DFT results

Au2PtIn (space group I4/mmm) by PET-MAD-S 1.6 (machine-learned potential) (remark: without LO-TO splitting) -> highest zone-center phonon frequency 145 cm-1
Ca2ThTe3S (space group Amm2) by SevenNet-0 (machine-learned potential) -> volume 35.3 Å³/atom
Mg2LiNi (space group P4/mmm) by rMS-RPBEl (remark: doubtful) -> mean Fermi velocity 4.892 10⁵ m/s
TiFe2Co2Au (space group Imm2) by DFT-PBEsol (remark: doubtful) -> density of states within about 0.2 eV of the Fermi level 0.800 states/eV per atom, spin polarisation near the Fermi level -36.57 %, largest spin moment on one atom 2.130 μB
B3 ZnO by PET-OMAD-S (machine-learned potential) -> mean lattice thermal conductivity at 300 K 50.23 W/(m K), mean lattice thermal conductivity at 300 K with a single isotope of each element 55.60 W/(m K); vs experiment: ZnO (wurtzite, P63mc): thermal conductivity 60 W/(m K) (300 K)
CaMgRh2Ge2 (space group P-3m1) by PET-OMat-S (machine-learned potential) -> lowest optical phonon at the zone centre (negative if imaginary) 106.5 cm⁻¹
CsLaLuF7 (space group Amm2) by SOGGA -> formation energy -3.79 eV/atom
Y2Ag2SeS3 (space group Cm) by MVS -> mean electron effective mass 0.84 m_e
Sr2Ru (space group Fm-3m) by DFT-PBEsol -> highest zone-centre vibration of the computed cell 150.3 cm⁻¹
Cd2SeTe (space group R3m) by SG4 -> volume 31.2 Å³/atom
TiRu2AgAl2 (space group Cmmm) by hybrid DFT (HSE06) -> density of states within about 0.2 eV of the Fermi level 0.416 states/eV per atom
ScGa3Al2 (space group P-3m1) by MS2 -> density of states within about 0.2 eV of the Fermi level 0.242 states/eV per atom
MgAl2Te4 (space group R-3m) by PET-MAD-S 1.6+D3(BJ) (machine-learned potential) (remark: without LO-TO splitting) -> highest zone-center phonon frequency 409 cm-1
Fr2CuAgO4 (space group Amm2), +2% [100] uniaxial strain by DFT (r2SCAN) -> lowest optical phonon at the zone centre (negative if imaginary) 42.18 cm⁻¹
LaScSe2 (space group P4/mmm) by DFT (r2SCAN) -> volume 25.1 Å³/atom
V3Ti (space group Cmmm) by optB88-vdW -> density of states within about 0.4 eV of the Fermi level 1.668 states/eV per atom
Fe2CoPb (space group F-43m) by hybrid DFT (HSE06) -> volume 15.5 Å³/atom
CdInAsS (space group R3m) by DFT (r2SCAN) -> volume 27.0 Å³/atom
SrYRu2Si2 (space group P4mm), in the unit cell of LaYRu2Si2 by DFT (r2SCAN) -> density of states within about 0.2 eV of the Fermi level 0.653 states/eV per atom, Drude plasma energy (mean over directions) 2.595 eV, Drude plasma energy (in the basal plane) 2.585 eV, Drude plasma energy (along c) 2.613 eV, resistivity times mean free path, ρλ (mean over directions) 20.71 10⁻¹⁶ Ω m², resistivity times mean free path, ρλ (in the basal plane) 20.60 10⁻¹⁶ Ω m²
orthorhombic LaScO3 (space group Pnma), +2.4% [010] uniaxial strain by DFT (r2SCAN) -> energy relative to the unstrained cell 4.633 meV/atom, uniaxial stress, positive in tension 4.513 GPa
hexagonal ZnS, +1% biaxial strain parallel to (10-10) by DFT-PBEsol -> volume 19.5 Å³/atom; vs experiment: unstrained ZnS (P63mc): volume 19.81 Å³/atom (diffraction)
LaTi2Ir2 (space group I4/mmm) by PET-MAD-S 1.6 (machine-learned potential) -> formation energy -0.86 eV/atom
Y3CuAl5 (space group P-62m) by rSCAN -> formation energy -0.56 eV/atom
Mo4SnGeC2 (space group P-6m2), in the unit cell of Mo4AlGeC2 by DFT-PBEsol -> density of states within about 0.2 eV of the Fermi level 0.560 states/eV per atom